double perovskite Ba₂CdWO₆ (Fm3̄m) by HSE06 → volume per atom 14.6 A^3/atom
CsCu₂I₃ (Cmcm) by PBE → volume per atom 38.7 A^3/atom; vs measured: volume = 35.30 Å³/atom (diffraction)
Zr₅Pb₃Se (P6₃/mcm) by r2SCAN → volume per atom 22.4 A^3/atom
alpha-ZrNI (Pmmn) by vdW-DF-cx → volume per atom 24.0 A^3/atom
K2Ag2F9 (C2/m) by r2SCAN → volume per atom 17.3 A^3/atom
Lu₃CoAl₃Si₂ (P6̄2m) by PBE → volume per atom 17.8 A^3/atom
Rb₃(OH)₃·2H₂O (Pm) by PBEsol → volume per atom 13.6 A^3/atom
Ga₄B₉N₉S₄ (P3m1) by r2SCAN+rVV10 → volume per atom 13.4 A^3/atom
MgRuCuGa (F-43m) by r2SCAN → volume per atom 13.8 A^3/atom
CsAlF₄ (P6̄2m) by r2SCAN → volume per atom 16.0 A^3/atom; vs measured: volume = 16.12 Å³/atom (diffraction)
PbCO₃ (R3m) by r2SCAN+rVV10 → volume per atom 12.8 A^3/atom; vs measured: PbCO3 (Pnma): volume = 13.50 Å³/atom (diffraction)
Rb₂CuMoF₆ (Fm3̄m) by PBE → volume per atom 16.4 A^3/atom